Crystal	Space group	Case	Method	Remark	Result	observed
MgCdZn₈Se₁₀	P3m1, No. 156	+3% (10-10) biaxial strain	PET-OMAD-S (machine-learned potential)	-	volume 24 Å³/atom	-
hexagonal HgO	P3₁21, No. 152	-	revPBE+D3(BJ)	-	energy relative to the Pnma structure 1.06 meV/atom	-
ordered MoS₁.₅Se₀.₅	Imm2, No. 44	-	LAK	doubtful: it includes the strain energy of another functional's geometry	formation energy -0.9 eV/atom	-
SnSi₂Ge₃	Cm, No. 8	ordered Cm structure with 50% unlike-atom pairs	DFT-LDA	-	energy relative to the Cm order with 44% unlike pairs -11.85 meV/atom	-
NiAs-type SnCu	-	-	DFT (PBE)	-	lowest optical phonon at the zone centre (negative if imaginary) 105.4 cm⁻¹	-
ordered PbS₀.₂₅Se₀.₇₅	Pmm2, No. 25	-	rev-vdW-DF2	-	formation energy -0.6 eV/atom	-
InGaNAs	P3m1, No. 156	-	DFT (PBE)	doubtful	shear modulus (Hill average) 21.44 GPa; Young's modulus (Hill average) 58.19 GPa; elastic constant C11 85.75 GPa; elastic constant C12 49.05 GPa; elastic constant C13 56.68 GPa; elastic constant C33 129.0 GPa	-
ordered Zr₀.₅Ti₀.₅Se₂	P2/m, No. 10	+1.5% (100) biaxial strain	DFT-LDA	-	energy relative to the unstrained cell 4.155 meV/atom; mean in-plane stress, positive in tension 2.016 GPa	-
TaCo₃	R-3m, No. 166	at a pressure of 5 GPa	EAM (force field)	-	volume 12 Å³/atom	TaCo3 (R-3m) at ambient pressure: volume = 12.21 Å³/atom (diffraction)
LaFeIn₂	Cmmm, No. 65	-	DFT (PBEsol)	-	density 7.387 g/cm³; mean distance to the nearest neighbour 2.774 Å; lattice constant a 4.563 Å; lattice constant b 18.61 Å; lattice constant c 4.494 Å; mean distance from the Fe site to its 6 nearest neighbours 2.573 Å	-
Hf₃GeO₈	P-43m, No. 215	+2% (111) biaxial strain	vdW-DF	-	mean electron effective mass 1.63 m_e	-
CoCu	Pmm2, No. 25	+0.75% (001) biaxial strain	MEAM (force field)	-	energy relative to the unstrained cell 0.899 meV/atom; mean in-plane stress, positive in tension 1.662 GPa	-
SmAuGa₃	I-4m2, No. 119	-	MACE-MPA-0 (machine-learned potential)	-	volume 20 Å³/atom	-
TaPbSe₂	P-6m2, No. 187	[0001]–[1-100] shear strain: +4.5%	DFT-LDA	-	theoretical band gap 0.0 eV	unstrained TaPbSe2 (P-6m2): band gap = 0 eV (a metal, no gap)
Zr3O	R32	+0.75% shear strain between [0001] and [1-100]	DFT (PBEsol)	-	density of states within about 0.4 eV of the Fermi level 0.637 states/eV per atom; energy relative to the unstrained cell 0.240 meV/atom; shear stress 0.570 GPa	-
ordered Hf₀.₅Zr₀.₅O₂	P-4m2, No. 115	+1.5% (100) biaxial strain	DFT (PBEsol)	without LO-TO splitting	highest zone-center phonon frequency 648 cm-1	-
TiCrC₂	R-3m, No. 166	-3.6% [0001] uniaxial strain	DFT (PBEsol)	-	lattice constant a 2.957 Å; lattice constant c 13.90 Å; density 5.860 g/cm³; mean distance to the nearest neighbour 2.046 Å; shortest distance from Ti to its first shell of neighbours 2.100 Å; longest distance from Ti to its first shell of neighbours 2.100 Å	-
Mg₆CdZnO₈	P2/m, No. 10	-	PET-MAD-S 1.6 (machine-learned potential)	-	volume 10 Å³/atom	-
HfZrSe2Te2	Pm	-2.4% uniaxial strain along [001]	DFT-LDA	-	density of states within about 0.2 eV of the Fermi level 0.235 states/eV per atom; energy relative to the unstrained cell 4.725 meV/atom; uniaxial stress, positive in tension -2.241 GPa	-
Rb₂PtI₆	Fm-3m, No. 225	+1.5% (001) biaxial strain	HSE06 hybrid DFT	-	theoretical smallest direct gap 1.218 eV	unstrained Rb2PtI6 (Fm-3m): optical gap = 1.33 eV (powder)
Li₃Mn₃SbO₈	C2/m, No. 12	+2.4% (001) biaxial strain	DFT (PBEsol)	-	net magnetic moment 0.2 μB/atom	-
ilmenite-type LiNbO₃	R-3, No. 148	at a pressure of 8 GPa	HSE06@PBE	-	theoretical band gap 5.8 eV	LiNbO3 (R3c) at ambient pressure: band gap = 3.9 eV
Sn	P4₃2₁2, No. 96	-	PET-OMAD-S (machine-learned potential)	-	energy relative to the P63/mmc structure 27.06 meV/atom	-
rocksalt TiC	Fm-3m, No. 225	-	PET-OMAD-S (machine-learned potential)	-	longitudinal speed of sound in a polycrystal 9.839 km/s; transverse speed of sound in a polycrystal 5.593 km/s; elastic Debye temperature 862.4 K	longitudinal speed of sound = 10.09 km/s (ceramic, 96% dense, pulse-echo ultrasonic), transverse speed of sound = 6.1 km/s (ceramic, 96% dense, pulse-echo ultrasonic), Debye temperature = 929 K (300 K)
KNbO₃	Amm2, No. 38	[100]–[010] shear strain: +2.25%	DFT (PBEsol)	-	shortest distance from K to its first shell of neighbours 2.738 Å	-
MgZn₂O₃	P3m1, No. 156	ordered P3m1 structure with 17% unlike-atom pairs	HSE06 hybrid DFT	-	theoretical smallest direct gap 2.829 eV	MgZn2O3 (alloy, P63mc): band gap = 3.99 eV (film, optical transmission)
CoPdGe₂	P2₁, No. 4	-2% (001) biaxial strain	DFT (PBEsol)	-	volume 14 Å³/atom	-
Nb₈C₃N₅	Pmmm, No. 47	-	PET-MAD-S 1.6 (machine-learned potential)	-	volume 11 Å³/atom	-
orthorhombic NiGe	-	-	DFT (PBE)	-	lattice constant a 5.392 Å; lattice constant b 3.486 Å; lattice constant c 5.842 Å; density 7.944 g/cm³; mean distance to the nearest neighbour 2.353 Å; shortest distance from Ni to its first shell of neighbours 2.353 Å	a = 5.4, b = 3.45, c = 5.85 Å (powder, X-ray diffraction, on the paper's own axes)
Ta₂Mo	P-3m1, No. 164	-	rSCAN	-	density of states within about 0.2 eV of the Fermi level 0.925 states/eV per atom; mean Fermi velocity 4.677 10⁵ m/s	-
CuAu-ordered Al₀.₅In₀.₅As	-	+1.6% [110] uniaxial strain	PET-OMAD-S (machine-learned potential)	-	lowest optical phonon at the zone centre (negative if imaginary) 62.25 cm⁻¹	-
rock-salt TaC	Fm-3m	at 10 GPa	r2SCAN meta-GGA	-	volume 11 Å³/atom	TaC (Fm-3m) at ambient pressure: volume = 11.04 Å³/atom (diffraction)